DFT results

compound; space group; case; measured; functional; remark; result
2H-GaAs; -; (10-10) in-plane biaxial strain of -1%; -; PBEsol+D3; -; lowest zone-centre optic mode frequency (negative when imaginary) 49.60 1/cm
SiO2; P6522; +1.5% uniaxial strain along [0001]; "unstrained SiO2 (amorphous): electronic permittivity 2.15 (high-frequency dielectric constant); unstrained SiO2 (amorphous, fused quartz): refractive index 1.46 (visible); unstrained SiO2 (quartz (amethyst), P3121): size of the birefringence 0.009 (single crystal)"; GGA-PBEsol; -; "lowest zone-centre optic mode frequency (negative when imaginary) -39.95 1/cm; mean high-frequency relative permittivity 2.006; long-wavelength refractive index n∞ averaged over polarisation directions 1.416; optical birefringence (extraordinary minus ordinary) 0.011"
1T-SnSe2; -; (0001) in-plane biaxial strain of +1%; -; DFT-LDA; -; lowest zone-centre optic mode frequency (negative when imaginary) 131.4 1/cm
SnSe; -; sheet; -; GGA-PBE; doubtful: the cell's symmetry or starting geometry may have kept it from a lower structure; lowest zone-centre optic mode frequency (negative when imaginary) -35.33 1/cm
aluminum phosphide AlP; P6_3mc; using the AlAs cell parameters; unstrained AlP (F-43m): electronic permittivity 7.54; DFT-LDA; -; "lowest zone-centre optic mode frequency (negative when imaginary) 114.1 1/cm; mean high-frequency relative permittivity 8.639"
WO3; Pm-3m; -3% uniaxial strain along [110]; -; PET-OMAD-S (machine-learned potential); -; lowest zone-centre optic mode frequency (negative when imaginary) -208.2 1/cm
ordered Hf0.5Zr0.5S1.5Se0.5; P3m1; under uniaxial strain of +2% in the [0001] direction, other dimensions fixed; -; MACE-MPA-0+D3(BJ) (machine-learned potential); -; lowest zone-centre optic mode frequency (negative when imaginary) 21.08 1/cm
LaLuAl2O6; Imm2; -; -; GGA-PBE; -; "lowest zone-centre optic mode frequency (negative when imaginary) -56.20 1/cm; mean high-frequency relative permittivity 4.410; long-wavelength refractive index n∞ averaged over polarisation directions 2.100"
chromium tungsten niobium carbide CrW2NbC4; Pmm2; -; -; MACE-MPA-0 (machine-learned potential); -; lowest zone-centre optic mode frequency (negative when imaginary) 133.4 1/cm
wurtzite GaN; P63mc; -; -; GFN1-xTB (tight binding); -; lowest zone-centre optic mode frequency (negative when imaginary) 97.18 1/cm
rutile WO2; -; -; -; GGA-PBE; -; lowest zone-centre optic mode frequency (negative when imaginary) 136.2 1/cm
ordered Ge0.75Sn0.25; P2/m; -; -; GFN1-xTB (tight binding); -; lowest zone-centre optic mode frequency (negative when imaginary) 29.26 1/cm
Ga3PAs2; Imm2; -; -; PET-OMAD-S (machine-learned potential); -; lowest zone-centre optic mode frequency (negative when imaginary) 71.57 1/cm
scandium thallium selenide ScTlSe2; R-3m; under uniaxial strain of -3.6% in the [0001] direction, other dimensions fixed; -; PET-OMat-S (machine-learned potential); -; lowest zone-centre optic mode frequency (negative when imaginary) 52.82 1/cm
intermetallic NdAu2Sn2; I4/mmm; -; -; MACE-MPA-0 (machine-learned potential); -; lowest zone-centre optic mode frequency (negative when imaginary) -43.58 1/cm
intermetallic Co5CuSn2; Pmm2; -; -; PET-OMat-S (machine-learned potential); -; lowest zone-centre optic mode frequency (negative when imaginary) 79.92 1/cm